PBEsol run on SnSi₄Ge₅ (space group R3m, rhombohedral), neutral Si vacancy (site 1 of 4), 30-atom cell finished: mean density of states in a window of roughly ±0.4 eV centred on EF = 0.206 states/eV per atom
LAK run on Al₆Cu₂Ru (space group P-3m1, trigonal), substitutional Fe on the Ru site, 1 in 4 finished: mean density of states in a window of roughly ±0.4 eV centred on EF = 0.364 states/eV per atom, spin polarization P close to the Fermi level = -4.94 %, total spin moment per cell = 2.164 μ_B, highest spin moment of any atom = 2.072 μ_B
LDA run on ThSbSe (space group P4/nmm, tetragonal), neutral Sb vacancy, 24-atom cell finished: mean density of states in a window of roughly ±0.4 eV centred on EF = 0.578 states/eV per atom
PBEsol run on Al₇Cu (space group P2/m, monoclinic) finished: mean density of states in a window of roughly ±0.4 eV centred on EF = 0.389 states/eV per atom
TPSS run on AlBNSb (space group P3m1, trigonal), neutral Al vacancy, 36-atom cell finished: mean density of states in a window of roughly ±0.4 eV centred on EF = 0.101 states/eV per atom
PBEsol run on YNi₂B₂C (yttrium nickel borocarbide) (space group I4/mmm, tetragonal), neutral B vacancy, 30-atom cell finished: mean density of states in a window of roughly ±0.4 eV centred on EF = 0.323 states/eV per atom
LAK run on MgAl3 (space group Cmmm), Sn substituting for Mg, 1 in 8 (remark: doubtful) finished: mean density of states in a window of roughly ±0.4 eV centred on EF = 0.319 states/eV per atom
PBE run on α-tantalum metal, substitutional Hf atom, 1.85% Hf finished: mean density of states in a window of roughly ±0.4 eV centred on EF = 1.348 states/eV per atom
WC run on VHfN₂ (space group P3m1, trigonal), neutral native N interstitial, under +2.4% of biaxial strain in the (0001) plane, 36-atom cell finished: mean density of states in a window of roughly ±0.4 eV centred on EF = 0.503 states/eV per atom
r2SCAN run on Bi3Se4, Te substituting for Se (6-fold site) in a sheet, 1 in 16 (remark: doubtful) finished: mean density of states in a window of roughly ±0.4 eV centred on EF = 0.335 states/eV per atom
PBE run on B31 nickel monosilicide, substitutional Fe on the Ni site, 1 in 16 finished: mean density of states in a window of roughly ±0.4 eV centred on EF = 0.303 states/eV per atom
PBE run on half-Heusler CoMnSb (space group F-43m, cubic), substitutional Ni on the Co site, 1 in 8 finished: mean density of states in a window of roughly ±0.4 eV centred on EF = 0.592 states/eV per atom, total spin moment per cell = 25.03 μ_B, highest spin moment of any atom = 3.321 μ_B
r2SCAN+rVV10 run on Fe3CoPt5Ni3 (space group P2/m) finished: mean density of states in a window of roughly ±0.4 eV centred on EF = 0.535 states/eV per atom, spin polarization P close to the Fermi level = -44.18 %, highest spin moment of any atom = 3.464 μ_B
LAK run on GaIn₂As₂Sb (space group P3m1, trigonal) finished: mean density of states in a window of roughly ±0.4 eV centred on EF = 0.042 states/eV per atom
PBEsol run on CaAgGe (space group P-62m), In substituting for Ag, 16.7% In finished: mean density of states in a window of roughly ±0.4 eV centred on EF = 0.437 states/eV per atom
PBE run on CuInSSe (space group P3m1) finished: mean density of states in a window of roughly ±0.4 eV centred on EF = 0.218 states/eV per atom
LDA run on Sn4Ge7Si (space group P3m1), neutral Si-on-Ge antisite (site 7 of 7), 36-atom cell finished: mean density of states in a window of roughly ±0.4 eV centred on EF = 0.146 states/eV per atom
PBEsol run on NbS₂ (niobium disulphide), neutral Nb vacancy in a sheet, 36-atom cell finished: mean density of states in a window of roughly ±0.4 eV centred on EF = 0.654 states/eV per atom
PBEsol run on TaNbSi4 (space group P2) finished: mean density of states in a window of roughly ±0.4 eV centred on EF = 0.313 states/eV per atom
LDA run on Ni (space group Fm-3m) finished: mean density of states in a window of roughly ±0.4 eV centred on EF = 1.501 states/eV per atom, spin polarization P close to the Fermi level = -63.61 %, highest spin moment of any atom = 0.639 μ_B [expt.: ordered moment 0.6 μB (for Ni, reduced to saturation at 0 K)]
PBEsol run on NiAs-type nickel bismuthide(11-20), 4.1 Å film finished: mean density of states in a window of roughly ±0.4 eV centred on EF = 0.523 states/eV per atom
WC run on fcc gold, substitutional Co atom, 12.5% Co finished: mean density of states in a window of roughly ±0.4 eV centred on EF = 0.678 states/eV per atom, spin polarization P close to the Fermi level = -51.33 %, total spin moment per cell = 1.7 μ_B, highest spin moment of any atom = 1.810 μ_B
PBE run on Nb₃TaN₄ (space group P-6m2, hexagonal), substitutional Hf on the Nb site (site 2 of 2), 1 in 12 (remark: doubtful) finished: mean density of states in a window of roughly ±0.4 eV centred on EF = 0.177 states/eV per atom
PW91 run on SnHfSe₄, 2D sheet finished: mean density of states in a window of roughly ±0.4 eV centred on EF = 0.207 states/eV per atom
PBE run on Ge₂InSbTe₅ (space group P3m1, trigonal), substitutional Bi on the Te site (site 2 of 5), 20% Bi finished: mean density of states in a window of roughly ±0.4 eV centred on EF = 0.393 states/eV per atom
PBE run on RuScP (space group P-62m, hexagonal), neutral Sc on the Ru site, 27-atom cell finished: mean density of states in a window of roughly ±0.4 eV centred on EF = 0.414 states/eV per atom
PBE run on Ni₂PtIrSi₄ (space group Pm, monoclinic), neutral native Ni interstitial, 32-atom cell finished: mean density of states in a window of roughly ±0.4 eV centred on EF = 0.263 states/eV per atom
LDA run on ReTa (space group Cmmm, orthorhombic), substitutional Hf on the Ta site, 1 in 16 finished: mean density of states in a window of roughly ±0.4 eV centred on EF = 0.525 states/eV per atom
LDA run on Bi₂Ba₈AsP (space group Amm2, orthorhombic) finished: mean density of states in a window of roughly ±0.4 eV centred on EF = 0.617 states/eV per atom
rev-vdW-DF2 run on Mo₂WZrSe₂Te₆ (space group Pm, monoclinic) finished: mean density of states in a window of roughly ±0.4 eV centred on EF = 0.440 states/eV per atom, ΔE_mix vs. Pm WMoSeTe₃ and Pm ZrMoSeTe₃ = 26.18 meV/atom
r2SCAN run on AlNb₂N₃ (space group C2/m, monoclinic) finished: mean density of states in a window of roughly ±0.4 eV centred on EF = 0.314 states/eV per atom
r2SCAN run on gamma-CuTi-type AgTi, substitutional In on the Ag site, 25% In finished: mean density of states in a window of roughly ±0.4 eV centred on EF = 0.604 states/eV per atom